Simulation summary

Compound & Space group & System & Functional & Remark & Result & observed \\
\hline
1T-HfSe2 & P-3m1 & - & PBE+D3(BJ) & - & unit-cell parameter a 3.719 Å; length of lattice vector c 6.086 Å & a = 3.748 Å (CdI2 type) \\
wurtzite MgO & - & (11-20) slab, 9.9 Å slab & revPBE+D3(BJ) & - & calculated smallest direct gap 3.108 eV & bulk MgO (Fm-3m): band gap 7.8 eV \\
Mg5Cd & C2/m & - & PET-OMAD-S (machine-learned potential) & - & Voigt–Reuss–Hill shear modulus 18.54 GPa; Hill-averaged Young's modulus 48.00 GPa & - \\
As2Se3 & - & Sb(Se) defect (site 3 of 3) in a sheet, on 1 of 18 sublattice sites & PET-MAD-S 1.6 (machine-learned potential) & - & ΔE_sub 0.96 eV & - \\
ordered Zr0.25Ti0.75NCl & Cmm2, no. 35 & nanosheet, number of layers: 1 & PBE+D3(BJ) & doubtful & E_vac − E_CBM 5.77 eV & - \\
HfAgRbTe3 & P2_1/m, no. 11 & (010) slab, 8.3 Å slab & LDA & - & ionisation energy 4.73 eV & - \\
TiNbO4 & P-421m & neutral Ti-on-Nb antisite, 24-atom cell & HSE06 & - & M_tot per cell 3 Bohr magnetons; largest single-site spin moment (m_max) 0.508 Bohr magnetons & - \\
Si3C & R3m, no. 160 & (11-20) slab, 13.2 Å slab & r²SCAN & - & vacuum work function 4.80 eV & - \\